First-principles data

DFT-PBEsol run on LuScCu2O2Se2 [P4mm, no. 99] (remark: doubtful) finished: static permittivity = 27.1
SevenNet-l3i5 (machine-learned potential) run on CrMnCo4Al2 [P4/mmm, no. 123] finished: volume = 11.6 Å³/atom
PET-MAD-S 1.6+D3(BJ) (machine-learned potential) run on ZrTeSe4 [C2/m] finished: shear modulus (Hill average) = 18.05 GPa, Young's modulus (Hill average) = 44.91 GPa, Poisson's ratio (Hill average) = 0.244
DFT-PBEsol run on MgMnRu4Ga2 [P4/mmm, no. 123] finished: density of states within about 0.2 eV of the Fermi level = 0.832 states/eV per atom, spin polarisation near the Fermi level = 7.90 %, largest spin moment on one atom = 2.480 μB, magnetocrystalline anisotropy (positive for an easy axis) = 0.015 meV/atom, magnetocrystalline anisotropy per volume (positive for an easy axis) = 0.180 MJ/m³, orbital moment of the most magnetic element = 0.029 μB
mBEEF run on Ru4IrPdGe2 [P-4m2, no. 115] (remark: doubtful: it includes the strain energy of another functional's geometry) finished: energy of formation = -0.06 eV/atom
MACE-MPA-0 (machine-learned potential) run on magnetite (Fe3O4) [Fd-3m] finished: volume = 11.4 Å³/atom; vs experiment: volume 10.54 Å³/atom (12 K, diffraction)
DFT-r2SCAN run on ordered Na0.5Li0.5RuO3 [C2, no. 5] finished: reflectance at 589 nm = 19.65 %, refractive index at 589 nm = 2.108, extinction coefficient at 589 nm = 0.913, refractive index at 193 nm = 2.434, extinction coefficient at 193 nm = 1.478
EAM (force field) run on Fe2Co3Pt [P-3m1] finished: lowest optical phonon at the zone centre (negative if imaginary) = 122.3 cm⁻¹
PET-OMAD-S (machine-learned potential) run on In4Al2P3As3 [P3m1, no. 156] finished: lowest optical phonon at the zone centre (negative if imaginary) = 30.32 cm⁻¹
PET-OMat-S (machine-learned potential) run on ZrTiMn2Cu8Ga4 [I4/mmm] finished: lowest optical phonon at the zone centre (negative if imaginary) = 45.73 cm⁻¹
GW (G₀W₀@HSE06) run on NaC [Immm] finished: calculated band gap = 6.36 eV
DFT-PBEsol run on La2Ni3MnSi4 [P-4m2, no. 115], in the unit cell of La2Ni3MnGe4 finished: bulk modulus = 92 GPa